DFT results

Task: estimate the HSE06 result for Cd2MnO3 (P63mc) (remark: not the ground state).
Answer: average DOS within approximately ±0.4 eV of the Fermi level 0.037 states/eV per atom, spin polarisation near the Fermi level 96.58 % and maximum local spin moment 4.282 μB

Task: estimate the r²SCAN result for antiperovskite Ni3MgC (remark: doubtful: the cells may be in different spin or electronic states, so their differences needn't come from the stated change).
Answer: average DOS within approximately ±0.4 eV of the Fermi level 0.708 states/eV per atom

Q: What does r²SCAN give for PtGa (Pm-3m)?
A: The average DOS within approximately ±0.4 eV of the Fermi level is 0.389 states/eV per atom and the maximum zone-centre vibrational frequency of the computational cell is 175.9 1/cm.

Task: estimate the r2SCAN+rVV10 result for CoAl2Cu (P4/mmm).
Answer: average DOS within approximately ±0.4 eV of the Fermi level 0.286 states/eV per atom, spin polarisation near the Fermi level -4.11 % and maximum local spin moment 0.806 μB

Task: estimate the PBEsol result for CrGa4 (Im-3m) (remark: doubtful).
Answer: average DOS within approximately ±0.4 eV of the Fermi level 0.207 states/eV per atom

Q: What does optPBE-vdW give for AlRhPdZn (Imm2)?
A: The average DOS within approximately ±0.4 eV of the Fermi level is 0.390 states/eV per atom.

Task: estimate the BEEF-vdW result for Sc3ZnAl2 (P4/mmm).
Answer: average DOS within approximately ±0.4 eV of the Fermi level 0.600 states/eV per atom

Q: What does LDA give for La6InAgZn4 (I4/mmm)?
A: The average DOS within approximately ±0.4 eV of the Fermi level is 0.990 states/eV per atom.

Task: estimate the TM result for Ta2Co (I4/mcm).
Answer: average DOS within approximately ±0.4 eV of the Fermi level 0.916 states/eV per atom

Q: What does SOGGA give for Sr2Mg2Ag4Al3In (Cm)?
A: The average DOS within approximately ±0.4 eV of the Fermi level is 0.414 states/eV per atom and the ΔE_mix vs. P-3m1 SrMgAg2In2 and P-3m1 SrMgAg2Al2 is 2.512 meV atom⁻¹.

Task: estimate the vdW-DF-cx result for Co3Pd (Immm).
Answer: average DOS within approximately ±0.4 eV of the Fermi level 1.130 states/eV per atom, spin polarisation near the Fermi level -70.88 % and maximum local spin moment 1.766 μB

Task: estimate the HSE06 result for Mn4Rh4BiSb3 (P-43m).
Answer: average DOS within approximately ±0.4 eV of the Fermi level 0.507 states/eV per atom, spin polarisation near the Fermi level -1.94 % and maximum local spin moment 4.362 μB

Q: What does optB86b-vdW give for Ag5F4Br (I4/m)?
A: The average DOS within approximately ±0.4 eV of the Fermi level is 0.294 states/eV per atom.

Task: estimate the r²SCAN result for LaCo2Si2 (Fmmm).
Answer: average DOS within approximately ±0.4 eV of the Fermi level 0.676 states/eV per atom and maximum zone-centre vibrational frequency of the computational cell 383.8 1/cm

Task: estimate the rVV10 result for ZrTaAg (P4/nmm).
Answer: average DOS within approximately ±0.4 eV of the Fermi level 0.860 states/eV per atom

Q: What does HISS give for Mg3Hf5ZrN3 (Cm)?
A: The average DOS within approximately ±0.4 eV of the Fermi level is 0.351 states/eV per atom.

Q: What does PBEsol give for Ti2TaMoNb2C6 (C2)?
A: The average DOS within approximately ±0.4 eV of the Fermi level is 0.342 states/eV per atom.

Q: What does r²SCAN give for hexagonal Pd2Ge?
A: The average DOS within approximately ±0.4 eV of the Fermi level is 0.229 states/eV per atom and the maximum zone-centre vibrational frequency of the computational cell is 233.3 1/cm.

Task: estimate the r²SCAN result for WIn2SbO8 (Cmmm).
Answer: average DOS within approximately ±0.4 eV of the Fermi level 0.120 states/eV per atom

Q: What does r2SCAN+D3(BJ)-ATM give for ZrWSn2Se4S4 (P-1)?
A: The average DOS within approximately ±0.4 eV of the Fermi level is 0.394 states/eV per atom.

Task: estimate the r2SCAN+rVV10 result for L12 VNi3 (Pm-3m).
Answer: average DOS within approximately ±0.4 eV of the Fermi level 0.946 states/eV per atom, spin polarisation near the Fermi level 76.24 % and maximum local spin moment 1.088 μB

Q: What does vdW-DF2 give for ZrGaAl2 (Fmmm)?
A: The average DOS within approximately ±0.4 eV of the Fermi level is 0.343 states/eV per atom.

Q: What does PBEsol give for Ba6In2ON (Fm-3m)?
A: The average DOS within approximately ±0.4 eV of the Fermi level is 0.830 states/eV per atom, the modulus of rigidity (Hill average) is 17.23 GPa, the isotropic Young's modulus in the Voigt–Reuss–Hill (VRH) scheme is 44.50 GPa, the maximum zone-centre vibrational frequency of the computational cell is 288.0 1/cm, the Poisson's ratio νH in the Hill approximation is 0.291 and the longitudinal sound speed in the polycrystalline material is 3.248 km s⁻¹.

Q: What does AM05 give for Pt10CuNi (Imm2)?
A: The average DOS within approximately ±0.4 eV of the Fermi level is 1.615 states/eV per atom and the maximum local spin moment is 0.000 μB.

Q: What does HSE12s give for Sc8Zr2ZnHg (I4/mmm) (uniaxially strained by -1% along [110])?
A: The average DOS within approximately ±0.4 eV of the Fermi level is 1.026 states/eV per atom, the energy relative to the unstrained structure is 0.723 meV atom⁻¹ and the applied uniaxial stress (σ > 0 for tension) is -0.822 GPa.

Q: What does BEEF-vdW give for FeSn (Cmmm)?
A: The average DOS within approximately ±0.4 eV of the Fermi level is 0.796 states/eV per atom, the spin polarisation near the Fermi level is -27.30 % and the maximum local spin moment is 2.138 μB.
In the lab, FeSn (hexagonal kagome (CoSn type), P6/mmm) shows an ordered moment of 1.85 μB (for Fe, 100 K).

Q: What does vdW-DF3-opt2 give for W3PN2 (R32)?
A: The average DOS within approximately ±0.4 eV of the Fermi level is 0.566 states/eV per atom.

Task: estimate the PBEsol result for Sn5PbTe6 (P-31m).
Answer: average DOS within approximately ±0.4 eV of the Fermi level 0.222 states/eV per atom, modulus of rigidity (Hill average) 19.11 GPa, isotropic Young's modulus in the Voigt–Reuss–Hill (VRH) scheme 49.77 GPa, maximum zone-centre vibrational frequency of the computational cell 129.2 1/cm, ΔE_mix vs. P63/mmc PbTe and P63/mmc SnTe 1.816 meV atom⁻¹ and Poisson's ratio νH in the Hill approximation 0.302

Task: estimate the HSE06 result for NbTi5C6 (P-3m1) (uniaxially strained by +1.5% along [0001]).
Answer: average DOS within approximately ±0.4 eV of the Fermi level 0.159 states/eV per atom, energy relative to the unstrained structure 3.751 meV atom⁻¹ and applied uniaxial stress (σ > 0 for tension) 7.729 GPa

Q: What does rVV10 give for As2SO (P-1)?
A: The average DOS within approximately ±0.4 eV of the Fermi level is 0.175 states/eV per atom, the modulus of rigidity (Hill average) is 10.22 GPa, the isotropic Young's modulus in the Voigt–Reuss–Hill (VRH) scheme is 26.77 GPa, the maximum zone-centre vibrational frequency of the computational cell is 531.0 1/cm and the Poisson's ratio νH in the Hill approximation is 0.309.

Task: estimate the mBEEF result for pyrite-type PtSb2 (Pa-3) (ε_biax = -1.5% in the (001) plane).
Answer: average DOS within approximately ±0.4 eV of the Fermi level 0.138 states/eV per atom, energy relative to the unstrained structure 9.198 meV atom⁻¹ and mean in-plane stress (negative in compression) -4.591 GPa

Task: estimate the r²SCAN result for Y2HfN2 (C2/m).
Answer: average DOS within approximately ±0.4 eV of the Fermi level 0.560 states/eV per atom